Formula & Space group & System & Method & Remark & Result & measured \\
\hline
In4GaSb2As3 & #8 & - & PBEsol & - & computed energy gap 0.0 eV & - \\
LaFCl2 & P63/mmc & +1.6% biaxial strain in the (0001) plane & rev-vdW-DF2 & - & cell volume per atom 24 Å³/atom & - \\
LiO2Br & #63 & - & rev-vdW-DF2 & - & density 3.344 g/cc; avg. NN distance r_NN 1.827 Å; unit-cell parameter a 5.438 Å; unit-cell parameter b 7.066 Å; unit cell dimension c 6.145 Å; average Br-site bond length (2 nearest neighbors) 1.763 Å & - \\
In4N2PAs & #25 & at 1.5 GPa & HSE06 & - & computed energy gap 0.0 eV & - \\
C12H11Cl3CoN6 & #2 & at 2 GPa & SCAN0 & - & computed energy gap 4.7 eV & - \\
MgSc2Se2Te2 & #5 & - & r2SCAN & - & electron band mass 1.30 mₑ & - \\
Ta4Au & #69 & - & MACE-MPA-0 (machine-learned potential) & without LO-TO splitting & maximum zone-center phonon frequency (no LO-TO splitting) 136 cm^-1 & - \\
Sc2FeAlC & #123 & at 12 GPa & r2SCAN & - & unit-cell parameter a 4.408 Å; unit cell dimension c 3.578 Å; density 4.414 g/cc; avg. NN distance r_NN 2.165 Å; minimum first-shell distance around Fe 1.789 Å; longest Fe bond length in the first coordination shell 1.789 Å & - \\
CaCu & Pm-3m & - & LDA & - & ΔH_f 0.0 eV atom⁻¹ & - \\
Cr5NiSe8 & #10 & - & PET-OMat-S (machine-learned potential) & - & lowest zone-center optical phonon frequency (negative if imaginary) 48.39 cm^-1 & - \\
Ca2IrInO6 & #12 & - & r2SCAN & - & spectral reflectance at 589 nm 27.07 %; refractive index at 589 nm 2.767; k (589 nm) 0.993; refractive index at 193 nm 1.944; k (193 nm) 1.136 & - \\
RbHg2GaTe4 & #23 & - & PBEsol & - & computed direct gap E_g,dir 1.001 eV & - \\
2H β-GaSe & - & -1% uniaxial strain along [11-20] & MACE-MPA-0+D3(BJ) (machine-learned potential) & - & E(ε) − E(0) 0.643 meV per atom; axial stress under uniaxial loading (tensile positive) -0.844 GPa & - \\
HfTiPd2Ni2Al2 & #31 & +1% biaxial strain in the (001) plane & PET-MAD-S 1.6 (machine-learned potential) & - & cell volume per atom 15 Å³/atom & - \\
TaVSi3C5 & #8 & - & EV93 & - & DOS near E_F (about ±0.2 eV) 0.290 states/eV per atom; spin polarization near the Fermi level 52.49 %; maximum site-projected spin moment 0.531 μ_B & - \\
Cu3AlGa2Te6 & #8 & Cm order with 33% unlike pairs & HSE06 & doubtful: it includes the strain energy of another functional's geometry & total-energy difference E − E(ordered P31m) 15.05 meV per atom & - \\
VGe2 & I4/mmm & - & PBEsol & - & single-crystal elastic constant C13 78.37 GPa; single-crystal elastic constant C33 292.6 GPa; single-crystal elastic constant C44 152.2 GPa; Poisson's ratio (Hill) 0.192; longitudinal wave speed c_L in a polycrystal 6.274 km s⁻¹; isotropic aggregate V_S 3.872 km s⁻¹ & - \\
beta-cristobalite-type GeO2 & I-42d & - & HSE06 & - & cell volume per atom 17 Å³/atom & GeO2 (P42/mnm): volume = 9.23 Å³/atom (diffraction) \\
ZnSn3O4 & I4mm & - & LDA & doubtful: it includes the strain energy of another functional's geometry & ΔH_f -1.5 eV atom⁻¹ & - \\
Cd4ZnO5 & R3m & - & HSE06 & - & computed direct gap E_g,dir 1.076 eV; optical transition energy (median) 4.986 eV & Cd0.8Zn0.2O (alloy, Fm-3m): optical gap = 2.52 eV (film, Optical gap) \\
Pb4SSeTe2 & Fmmm & - & HSE06 & - & cell volume per atom 31 Å³/atom & - \\
Ru4NiAl5 & #12 & +1.5% uniaxial strain along [010] & r2SCAN & - & unit-cell parameter a 12.52 Å; unit-cell parameter b 4.251 Å; unit cell dimension c 5.105 Å; density 7.595 g/cc; avg. NN distance r_NN 2.529 Å; minimum first-shell distance around Al 2.515 Å & - \\
La3Cu3Bi4 & #220 & - & AM05 & doubtful: it includes the strain energy of another functional's geometry & ΔH_f -0.7 eV atom⁻¹ & - \\
CuCPS & R3m & R3m order with 55% unlike pairs & HSE06 & - & computed energy gap 0.7 eV & - \\